[DFT (LDA)] silicon monotelluride (R-3m), freestanding sheet, 1 layer: density of states N(E) averaged over approximately E_F ± 0.2 eV = 0.158 states/eV per atom
[PBEsol+DMFT] Mo2GaC (R3m): largest screened d-shell local moment in the paramagnetic phase = 0.109 μB, largest instantaneous d-shell moment m_inst = 1.748 μB
[MS-B86bl] intermetallic AgCu2Al4 (R-3m), neutral vacant silver site, 28-atom cell: density of states N(E) averaged over approximately E_F ± 0.4 eV = 0.287 states/eV per atom
[DFT (r2SCAN)] intermetallic Hf2Pd3Ag (P4mm), neutral vacant silver site, 24-atom cell: average outward relaxation of the first-neighbor shell around the defect = -0.044 angstrom, maximum atomic displacement in the host lattice = 0.046 angstrom
[DFT (r2SCAN)] YPtP (P-6m2), Sc substituting for Y, 1 in 12: density of states N(E) averaged over approximately E_F ± 0.4 eV = 0.355 states/eV per atom
[r2SCAN+rVV10] intermetallic Ru4FeIr4(100) surface (I4/mmm), 8.0 Å film: vacuum work function = 4.7 eV
[hybrid DFT (HSE06)] WC-type molybdenum monocarbide, nitrogen incorporated on the carbon sublattice, 1 in 18: substitutional energy = -1.3 eV
[PET-OMat-S (machine-learned potential)] intermetallic Y2Pd4Sn (R-3m): compression modulus = 92 GPa
[r2SCAN+SOC] Ga5AlPSb5 (P1), neutral antisite phosphorus on the gallium sublattice (site 4 of 5), 24-atom cell, from the pure elements (remark: doubtful): defect formation energy = 2.0 eV
[hybrid DFT (HSE06)] MgCd5Te6 (P-4m2), neutral Mg-on-Cd antisite (site 1 of 3), 24-atom cell: computed widest DOS gap near the Fermi level E_F = 1.844 eV, computed energy gap between occupied and unoccupied states = 1.844 eV
[hybrid DFT (HSE06)] 15R-carborundum, sulfur incorporated on the carbon sublattice (site 2 of 5), 1 in 35: computed widest DOS gap near the Fermi level E_F = 2.815 eV, computed energy gap between occupied and unoccupied states = 0.000 eV [expt.: undoped SiC (15R, R3m): band gap = 3.0 eV (indirect)]
[DFT (PBEsol)] Fe4Pd4Ni5 (I4/m): polycrystalline shear wave velocity = 2.751 km s⁻¹, θ_D from elastic constants = 399.8 K
[DFT (LDA)] ZrMo3S5Te3 (P3m1): density of states N(E) averaged over approximately E_F ± 0.4 eV = 0.301 states/eV per atom, max. atomic spin moment m_s = 0.001 μB
[r2SCAN+D3(BJ)] germanium monophosphide (R-3m), freestanding sheet, 4 layers: computed bandgap = 0.2 eV [expt.: bulk GeP (C2/m): band gap = 0.9 eV]
[DFT (PBEsol)] ScTeS (Cmcm): density of states N(E) averaged over approximately E_F ± 0.4 eV = 0.317 states/eV per atom
[hybrid DFT (HSE06)] intermetallic LaAuIn5 (P4/mmm), cadmium incorporated on the indium sublattice (12-fold site), 1 in 20 (remark: doubtful: it includes the strain energy of another functional's geometry): substitutional energy = 0.0 eV
[DFT (PBEsol)] SnSiO4 (I41md): total (electronic + ionic) dielectric constant = 47
[MACE-MPA-0 (machine-learned potential)] intermetallic LaAg9Zn3 (P-1), neutral native zinc interstitial, 26-atom cell, from the pure elements: defect formation energy = 1.0 eV
[DFT (r2SCAN)] orthorhombic CaVO3 (Pnma), gold incorporated on the vanadium sublattice, 1 in 8: substitutional energy = 7.8 eV
[PBEsol+D3(BJ)] Rb2AsOF5(100) surface (I4mm), 11.8 Å film: VBM depth below vacuum = 6.0 eV
[r2SCAN+rVV10] cobalt chromium selenide CoCr2Se4 (C2/m), (110)-oriented surface, 10.2 Å film (remark: doubtful: it includes the strain energy of another functional's geometry): surface energy γ = 1.0 J/m^2
[DFT (r2SCAN)] calcium magnesium copper phosphide CaMgCu2P2 (P-3m1), (11-20)-oriented surface, 7.9 Å film: E_vac − E_CBM = 3.1 eV
[HISS] intermetallic U4Ir4TlIn (P4/m) (remark: doubtful: it includes the strain energy of another functional's geometry): E_mix (ref. U2Ir2In and U2Ir2Tl, both P4/mbm) = -29.18 meV per atom
[HISS] intermetallic Pt5Ni4 (C2/m): computed bandgap = 0.0 eV